| crystal | space group | case | method | remark | result | expt. |
|---|---|---|---|---|---|---|
| SnGeSi10 | Cm | - | DFT (r2SCAN) | - | lattice constant a 14.57 angstrom; lattice constant b 3.903 angstrom; length of lattice vector c 9.372 angstrom; theoretical density 3.062 g/cc; mean distance to the closest neighbouring atom 2.373 angstrom; angle β between the conventional lattice vectors a and c 106.1 ° | - |
| PZT 50/50 (Pb2ZrTiO6) | Pmm2, no. 25 | (010) plane strained biaxially by +1.2% | DFT (LDA) | - | reciprocal of the direction-averaged inverse hole effective mass 0.480 m_e; E_strained − E_unstrained 2.511 meV/atom; average in-plane stress (σxx + σyy)/2 (tensile > 0) 2.429 GPa | - |
| WSTe | P-3m1, no. 164 | - | rev-vdW-DF2 | - | V/N 22.0 A^3/atom | - |
| Ga5P2As2Sb | Imm2, no. 44 | - | SCAN | - | reciprocal of the direction-averaged inverse hole effective mass 0.123 m_e | - |
| eta-AuSn4 | Ccce, no. 68 | (010) plane strained biaxially by +0.75% | DFT (r2SCAN) | - | maximum first-shell bond length around tin 3.073 angstrom; lattice strain Δd/d0 of the (010) planes -0.896 % | - |
| ZrSi2O6 | C2, no. 5 | +1% [100] uniaxial strain | DFT-PBE | - | E_strained − E_unstrained 0.312 meV/atom; axial stress under uniaxial loading (tensile positive) 0.734 GPa | - |
| Pb6SeS2Te3 | P31m | - | DFT (r2SCAN) | - | electron effective mass 0.69 m_e | - |
| Ni3Cu3Sn2 | Amm2, no. 38 | (100) plane strained biaxially by -2.4% | MACE-MPA-0 (machine-learned potential) | - | V/N 13.3 A^3/atom | - |
| CdCo2O4 | Fd-3m | - | DFT (r2SCAN) | - | max. atomic spin moment ms 0.000 μ_B | - |
| LuInTa2O8 | P2, no. 3 | (001) plane strained biaxially by -1.5% | DFT (r2SCAN) | - | theoretical band-gap energy 4.22 eV | - |
| Mo6Fe11C5 | C2/m, no. 12 | - | DFT-PBE | - | E_f -0.02 eV per atom | - |
| wurtzite aluminum nitride | - | - | BLYP | - | minimum optical phonon frequency ω_min at the Γ point (imaginary modes negative) 244.9 cm^-1; mean clamped-ion dielectric constant 4.380; zero-frequency electronic refractive index (directional average) 2.093; ne − no 0.045 | electronic permittivity 4.6, refractive index 2.1 (infrared) |
| Zr2V2GeSi | P4mm, no. 99 | - | DFT-PBEsol | - | V/N 16.2 A^3/atom | - |
| SrBiO2I | Cmcm, no. 63 | (010) plane strained biaxially by +1% | DFT-PBEsol | - | minimum optical phonon frequency ω_min at the Γ point (imaginary modes negative) 53.00 cm^-1; mean clamped-ion dielectric constant 5.064; zero-frequency electronic refractive index (directional average) 2.250 | - |
| zinc-blende InP | F-43m | - | GW (G₀W₀@PBEsol) | - | theoretical minimum direct band gap 0.902 eV | band gap 1.34 eV (zinc blende, 300 K) |
| Hf2NbO6 | P-3m1 | +0.75% uniaxial strain along [1-100] | PET-OMAD-S (machine-learned potential) | - | V/N 10.4 A^3/atom | - |
| InSbPAs | Pmm2 | - | PBE+D3(BJ) | doubtful: it includes the strain energy of another functional's geometry | E_f 0.00 eV per atom | - |
| AsAlNSb | R3m, no. 160 | - | DFT-PBEsol | - | V/N 20.2 A^3/atom | - |
| Ba3ZrTi2O9 | Amm2, no. 38 | (100) plane strained biaxially by +2% | DFT-PBE | - | V/N 14.6 A^3/atom | - |
| MgZrRuIn | P4mm, no. 99 | +1.5% [110] uniaxial strain | DFT-PBEsol | - | V/N 18.8 A^3/atom | - |
| Zr4V4W3Re | C2/m | +2% uniaxial strain along [100] | AM05 | - | E_strained − E_unstrained 3.314 meV/atom; axial stress under uniaxial loading (tensile positive) 3.094 GPa | - |
| K2BaSnO4 | C2/m, no. 12 | (100) plane strained biaxially by +2.4% | SevenNet-l3i5+D3(BJ) (machine-learned potential) | - | E_strained − E_unstrained 9.003 meV/atom; average in-plane stress (σxx + σyy)/2 (tensile > 0) 3.353 GPa | - |
| Zr3Ge3N8 | Imm2, no. 44 | - | DFT-PBE | - | maximum first-shell bond length around zirconium 2.284 angstrom | - |
| WTiSi2 | Pmm2 | +2% biaxial strain in the (001) plane | DFT-PBE | - | density of states N(E) averaged over approximately EF ± 0.2 eV 0.409 states/eV per atom; average vF 5.979 10⁵ m/s | - |
| ScInN2 | P3m1, no. 156 | (0001) plane strained biaxially by +3.6% | DFT-PBE | - | lattice constant a 3.694 angstrom; length of lattice vector c 5.254 angstrom; theoretical density 5.023 g/cc; mean distance to the closest neighbouring atom 2.151 angstrom; minimum first-shell distance around Sc 2.119 angstrom; maximum first-shell bond length around scandium 2.167 angstrom | - |
| VWO5 | Pmn21, no. 31 | - | WC | - | density of states N(E) averaged over approximately EF ± 0.4 eV 0.202 states/eV per atom; DOS spin polarization near EF 74.98 %; max. atomic spin moment ms 0.544 μ_B | - |
| LiSbF6 | R-3 | - | DFT-PBEsol | without LO-TO splitting | ω_max(Γ) 636 cm^-1 | - |
| orthorhombic MnNiGe | - | +3.6% [010] uniaxial strain | DFT-PBE | - | V/N 13.1 A^3/atom | - |
| lead bromide (PbBr2) | Cmce, no. 64 | (001) plane strained biaxially by -1% | rev-vdW-DF2 | without LO-TO splitting | ω_max(Γ) 148 cm^-1 | - |
| B2 YRh | Pm-3m | - | DFT-PBEsol | - | V/N 19.4 A^3/atom | volume 19.77 Å³/atom (diffraction) |
| K2ClBr | R-3m, no. 166 | +1.6% equibiaxial strain in (0001), other strain components zero | DFT-PBEsol | - | theoretical band-gap energy 4.27 eV | - |
| B3Sb2As | Imm2, no. 44 | (001) plane strained biaxially by -0.75% | DFT-PBEsol | - | V/N 16.2 A^3/atom | - |